DFT results

NaBaLaWO6 (F-43m) by r2SCAN => volume 16 Å³/atom
Ag2TeF6 (P-31m) by SevenNet-l3i5+D3(BJ) (machine-learned potential) => volume 17 Å³/atom
Th2NAsO (P3m1) by PET-MAD-S 1.6 (machine-learned potential) => volume 20 Å³/atom
Ga4NP2As (Pmm2) by r2SCAN => volume 18 Å³/atom
In4BiSb3 (P-43m) by PET-OMAD-S (machine-learned potential) => volume 35 Å³/atom
zirconium gallium iron nitride (Zr6Ga2FeN3) (C2/m) by PBEsol => volume 15 Å³/atom
Mg4ZnCd3Ga4 (P-43m) by HSEsol => volume 21 Å³/atom
vanadium titanium carbide (VTi3C4) (I4/mmm) by LDA => volume 9 Å³/atom
HfSiO4 (hafnium(IV) silicate) (I41md) by PBEsol => volume 10 Å³/atom; vs lab value: HfSiO4 (I41/amd): volume 10.73 Å³/atom (diffraction)
W3MoS5Se3 (P3m1), +1.6% uniaxial strain along [11-20] by CHGNet 0.3.0+D3(BJ) (machine-learned potential) => volume 18 Å³/atom
pyrite-type cobalt phosphosulphide by optPBE-vdW => volume 14 Å³/atom
Cu2MnGeS2Te2 (Fmm2) by HSE06 => volume 23 Å³/atom
NbSe2I2 (C2/m) by LDA => volume 28 Å³/atom
magnesium bismuth hafnium oxide (MgBi2HfO6) (R3) by PBEsol => volume 13 Å³/atom
intermetallic ErCu4In (F-43m) by PET-OMat-S (machine-learned potential) => volume 16 Å³/atom
Ga4NP3 (Amm2) by r2SCAN+rVV10 => volume 18 Å³/atom